Simulation summary

We ran PBE0@PBE on H1 Se1 Y1 (P-6m2, no. 187) ([11-20] axis strained uniaxially by +1.6%) and found that its theoretical smallest direct gap is 3.332 eV.
When rock-salt ScN (Fm-3m, no. 225) (-2.4% isotropic strain within the (001) plane) is calculated with DFT (r2SCAN), the density is 4.457 g/cm³, the mean distance to the nearest neighbour is 2.195 Å, the shortest distance from N to its first shell of neighbours is 2.195 Å, the longest distance from N to its first shell of neighbours is 2.279 Å and the strain normal to the (001) plane is 1.348 %. Experimentally, unstrained ScN (B1, Fm-3m) has a density of 4.21 g/cm³.
We ran DFT (PBEsol) on silver subfluoride (Ag2F) (P-3m1, no. 164) ([1-100] axis strained uniaxially by +2%) and found that its lowest optical phonon at the zone centre (negative if imaginary) is 80.12 cm⁻¹, its electron-phonon coupling constant λ is 0.285 and its electrons' mean free path at 300 K is 15.78 nm.
When Ba2NBr (R-3m) (on the lattice of Ba2NCl) is calculated with HSE06@PBE, the theoretical smallest direct gap is 1.854 eV.
We ran DFT (PBE) on CuAu-ordered GaAlN2 (P-4m2, no. 115) (under biaxial strain of +2.4% in the (001) plane, other dimensions fixed) and found that its theoretical smallest direct gap is 2.529 eV.
When In1 N1 (+1.2% isotropic strain within the (0001) plane) is calculated with GFN1-xTB (tight binding), the volume is 17.7 Å³ per atom. In the lab, unstrained In1 N1 (P63mc) shows a volume of 15.39 Å³/atom (diffraction).
When Cl1 Tl1 (Fm-3m, no. 225) is calculated with DFT (r2SCAN), the volume is 33.2 Å³ per atom. Experimentally, Cl1 Tl1 (Pm-3m) has a volume of 29.68 Å³/atom (diffraction).
When rutile SnO2 is calculated with DFT (PBEsol), the lattice constant a is 4.773 Å, the lattice constant c is 3.216 Å, the density is 6.830 g/cm³, the mean distance to the nearest neighbour is 2.067 Å and the mean distance from Sn to its 6 nearest neighbours is 2.071 Å. Experimentally, SnO2 (P42/mnm) has a = 4.736, c = 3.185 Å (rutile) and a density of 7 g/cm³ (288 to 298 K).
When AlB2-type NbB2 (P6/mmm) (-1% uniaxial strain along [11-20]) is calculated with PET-MAD-S 1.6 (machine-learned potential) (remark: without LO-TO splitting), the top optical phonon is 784 cm⁻¹.
When D022 TiAl3 (I4/mmm, no. 139) (under an applied pressure of 6 GPa) is calculated with DFT (PBEsol), the volume is 14.8 Å³ per atom.
We ran DFT (PBEsol) on K1 Li1 Te1 (P4/nmm, no. 129) (under an applied pressure of 4 GPa) and found that its volume is 25.2 Å³ per atom. Experimentally, K1 Li1 Te1 (P4/nmm) at ambient pressure has a volume of 30.12 Å³/atom (diffraction).
We ran GW (G0W0@PBEsol) on B1 PbSe and found that its theoretical smallest direct gap is 0.578 eV. Experiment gives it a smallest direct gap of 0.29 eV (rocksalt, 300 K).